Computed values

At the DFT (r2SCAN) level, chalcopyrite zinc silicon arsenide shows a mean electronic relative permittivity of 10.98 and a long-wavelength refractive index (mean over directions) of 3.313. When it is measured, the electronic permittivity is 10.475 (along c) and the refractive index is 3.19 (chalcopyrite, at 10600 nm).
At the DFT (PBEsol) level, BeHg₃Se₂Te₂ [Pmm2, #25] shows a lowest optical phonon at the zone centre (negative if imaginary) of 18.21 cm⁻¹.
At the PBE0@PBE level, Ba₂SbCl [R3̄m, #166] shows a calculated band gap of 2.02 eV.
At the SevenNet-0 (machine-learned potential) level, NiV₅ [Cmmm, #65] (remark: without LO-TO splitting) shows a top optical phonon of 226 cm-1.
According to DFT (r2SCAN), ordered In₀.₅Ga₀.₅N [R3m, #160] ((0001) plane strained biaxially by +2%, remaining dimensions unchanged) has a mean distance to the nearest neighbour of 2.019 Å, a shortest distance from Ga to its first shell of neighbours of 1.937 Å and a longest distance from Ga to its first shell of neighbours of 2.066 Å.
According to DFT (r2SCAN), Li3Zn [P4/mmm] has a resistivity times mean free path, ρλ (along c) of 11.19 10⁻¹⁶ Ω m².
At the WC level, Ni₂HfP₂ [P3̄m1, #164] shows an energy of formation of -0.92 eV/atom.
According to PET-OMAD-S (machine-learned potential), AlCo₂Si₂ [P3̄m1, #164] (remark: without LO-TO splitting) has a top optical phonon of 433 cm-1.
At the DFT (PBEsol) level, VNbCN [R-3m] shows an elastic constant C33 of 530.6 GPa, an elastic constant C44 of 172.7 GPa, a Poisson's ratio (Hill average) of 0.267, a longitudinal speed of sound in a polycrystal of 8.692 km/s, a transverse speed of sound in a polycrystal of 4.899 km/s and an elastic Debye temperature of 759.4 K.
According to DFT (LDA), BiAlSe [P2₁/m, #11] has a bulk modulus of 20 GPa.
According to DFT (r2SCAN), ordered Cs₀.₅Li₀.₅Cl [P4/nmm, #129] has a volume of 28.4 Å³/atom.
At the DFT (PBEsol) level, CuO (cupric oxide) [P4₂/mmc, #131] ((100) plane strained biaxially by +4.5%, remaining dimensions unchanged) (remark: without LO-TO splitting) shows a top optical phonon of 443 cm-1. Measurements on unstrained CuO (monoclinic (tenorite), C2/c) find a highest zone-centre phonon of 625 cm⁻¹ (powder, 300 K, Raman spectroscopy).